Calculated properties

MACE-MPA-0+D3(BJ) (machine-learned potential) gives LuInAl2O6 (Cm) an atomic volume of 12.1 Å^3/atom.
MACE-MPA-0 (machine-learned potential) predicts that Al2Ir (P4/mmm, no. 123) (+2% biaxial strain parallel to (001)) has an atomic volume of 17.6 Å^3/atom.
MACE-MPA-0 (machine-learned potential) gives Bi2Sn3 (Pn-3m, no. 224) an atomic volume of 39.6 Å^3/atom.
DFT-r2SCAN gives hexagonal CdTe an atomic volume of 35.0 Å^3/atom. When CdTe (F-43m) is measured, the volume is 34.01 Å³/atom (diffraction).
PET-OMat-S (machine-learned potential) gives ordered Al0.5Ga0.5As (P-4m2, no. 115) (-1.6% biaxial strain parallel to (001)) an atomic volume of 23.2 Å^3/atom.
DFT-PBEsol predicts that rutile O2W has an atomic volume of 11.0 Å^3/atom. Experimentally, O2W (P21/c) has a volume of 11.09 Å³/atom (diffraction).
DFT-PBE predicts that CSe6Sn2 (C222, no. 21) has an atomic volume of 35.1 Å^3/atom.
PET-OMat-S (machine-learned potential) predicts that C2N3Ta5 (R-3m, no. 166) (at 8 gigapascals) has an atomic volume of 10.8 Å^3/atom.
MACE-MPA-0 (machine-learned potential) predicts that SrCaSb4O12 (P-31m) has an atomic volume of 14.5 Å^3/atom.
AM05 predicts that ordered In0.5Ga0.5N (P3m1, no. 156) (-1.2% [0001] uniaxial strain) has an atomic volume of 13.4 Å^3/atom.
PET-OMat-S (machine-learned potential) predicts that Mg2O6SiTi (R3, no. 146) has an atomic volume of 9.6 Å^3/atom.
r2SCAN+D4 gives zinc-blende HgSe (F-43m) an atomic volume of 29.3 Å^3/atom. When it is measured, the volume is 27.98 Å³/atom (diffraction).
PET-OMAD-S (machine-learned potential) predicts that CdZn3S2Se2 (P3m1) has an atomic volume of 22.1 Å^3/atom.
RPBE+SOC gives LaO3Y (P-3m1, no. 164) (+2.4% biaxial strain parallel to (0001)) an atomic volume of 15.9 Å^3/atom.
DFT (LDA) predicts that AsBrNa4 (I4/mmm, no. 139) (-2% biaxial strain parallel to (001)) has an atomic volume of 25.6 Å^3/atom.
PET-OMat-S (machine-learned potential) gives GeIr2Mg (Fm-3m, no. 225) an atomic volume of 14.5 Å^3/atom.